Computed values

crystal & space group & case & expt. & theory & result \\
\hline
Sm6O6TeS2 & P-31m & - & - & PBEsol & cell parameter a 6.722 Å; c 6.860 Å; volumetric mass density 7.361 g cm⁻³; mean nearest-neighbour distance 2.408 Å \\
Ba$_{3}$Sn$_{5}$ & Cmcm & +3% (001) biaxial strain & Ba3Sn5 (Cmcm): a = 10.995, b = 8.987, c = 11.176 Å (diffraction, on the paper's own axes) & r2SCAN & cell parameter a 11.44 Å; cell parameter along the b axis 9.401 Å; c 11.06 Å; volumetric mass density 5.614 g cm⁻³; mean nearest-neighbour distance 3.231 Å; minimum first-shell distance around Ba 3.476 Å \\
NaAgTa$_{2}$N$_{4}$ & P1 & - & - & r2SCAN & cell parameter a 5.825 Å; cell parameter along the b axis 5.833 Å; c 11.56 Å; volumetric mass density 7.510 g cm⁻³; mean nearest-neighbour distance 2.053 Å; minimum first-shell distance around Na 2.390 Å \\
SeO2 & Pmc21 & -1.5% biaxial strain in the (100) plane & unstrained SeO2 (selenolite, tetragonal, P42/mbc): density = 4.161 g/cm³ (299 K, X-ray diffraction) & HSE06+D3 & cell parameter a 5.078 Å; cell parameter along the b axis 4.435 Å; c 7.685 Å; volumetric mass density 4.259 g cm⁻³; mean nearest-neighbour distance 1.676 Å; longest O–X distance (X = first-shell neighbor) 1.790 Å \\
L12 Fe$_{3}$Ga & - & -1.5% uniaxial strain parallel to [111] & unstrained Fe3Ga (Pm-3m): a = 3.679 Å (diffraction) & PBEsol & cell parameter a 3.588 Å; volumetric mass density 8.530 g cm⁻³; mean nearest-neighbour distance 2.522 Å; minimum first-shell distance around Fe 2.522 Å; longest Fe–X distance (X = first-shell neighbor) 2.553 Å; mean transverse normal strain 0.334 % \\
HfTi$_{2}$Mo$_{2}$N$_{5}$ & R3m & - & - & r2SCAN & cell parameter a 3.047 Å; c 37.80 Å; volumetric mass density 8.785 g cm⁻³; mean nearest-neighbour distance 2.145 Å \\
Pd$_{2}$B & Pnnm & -0.8% uniaxial strain parallel to [010] & Pd2B (Pnnm): a = 4.692, b = 5.127, c = 3.11 Å (diffraction, on the paper's own axes); unstrained Pd2B (orthorhombic, Pnnm): density = 9.93 g/cm³ (theoretical density) & r2SCAN & cell parameter a 4.747 Å; cell parameter along the b axis 5.092 Å; c 3.159 Å; volumetric mass density 9.728 g cm⁻³; mean nearest-neighbour distance 2.113 Å; minimum first-shell distance around B 2.113 Å \\
RuCo2Ni & Cm & +4.5% biaxial strain in the (010) plane & - & PBEsol & cell parameter a 8.659 Å; cell parameter along the b axis 2.450 Å; c 4.539 Å; volumetric mass density 9.725 g cm⁻³; mean nearest-neighbour distance 2.450 Å; minimum first-shell distance around Co 2.450 Å \\
C$_{5}$FeO$_{5}$ & C2/c & at p = 2 GPa & C5FeO5 (C2/c): a = 11.71, b = 6.8, c = 9.28 Å (X-ray diffraction, on the paper's own axes) & HSE06+D3 & cell parameter a 11.23 Å; cell parameter along the b axis 6.463 Å; c 8.845 Å; volumetric mass density 2.136 g cm⁻³; mean nearest-neighbour distance 1.201 Å; minimum first-shell distance around C 1.140 Å \\
Ta$_{2}$MoS$_{4}$Se$_{2}$ & P-6m2 & -1.5% (0001) biaxial strain & - & r²SCAN+rVV10 & cell parameter a 3.271 Å; c 19.41 Å; volumetric mass density 6.868 g cm⁻³; mean nearest-neighbour distance 2.479 Å; minimum first-shell distance around S 2.456 Å; longest S–X distance (X = first-shell neighbor) 2.458 Å \\
TaOsAgO$_{6}$ & P312 & - & - & r2SCAN & cell parameter a 5.228 Å; c 4.804 Å; volumetric mass density 8.398 g cm⁻³; mean nearest-neighbour distance 1.999 Å; minimum first-shell distance around Ag 2.354 Å; longest Ag–X distance (X = first-shell neighbor) 2.354 Å \\
Sn3S5Se & R3 & - & - & r²SCAN+rVV10 & cell parameter a 6.389 Å; c 18.04 Å; volumetric mass density 4.650 g cm⁻³; mean nearest-neighbour distance 2.584 Å \\
C$_{9}$H$_{7}$P$_{3}$ & P-1 & +2% (001) biaxial strain & - & HSE06+D3 & cell parameter a 4.327 Å; cell parameter along the b axis 9.587 Å; c 13.58 Å; volumetric mass density 1.260 g cm⁻³; mean nearest-neighbour distance 1.235 Å; minimum first-shell distance around P 1.543 Å \\
ScAg$_{2}$O$_{4}$ & I4$_{1}$/a & -0.75% uniaxial strain parallel to [001] & - & r2SCAN & cell parameter a 5.757 Å; c 9.739 Å; volumetric mass density 6.681 g cm⁻³; mean nearest-neighbour distance 2.088 Å; minimum first-shell distance around O 2.066 Å; longest O–X distance (X = first-shell neighbor) 2.318 Å \\
ordered Sn$_{0.75}$Si$_{0.75}$Ge$_{0.5}$C & P3m1 & at p = 3 GPa & - & r²SCAN+rVV10 & cell parameter a 3.328 Å; c 20.26 Å; volumetric mass density 5.414 g cm⁻³; mean nearest-neighbour distance 2.052 Å; minimum first-shell distance around Sn 2.073 Å; longest Sn–X distance (X = first-shell neighbor) 2.247 Å \\
Sr$_{2}$Co$_{2}$As$_{3}$ & C2/m & - & - & PBE & cell parameter a 15.98 Å; cell parameter along the b axis 4.029 Å; c 11.53 Å; lattice angle β of the conventional cell 124.2 deg \\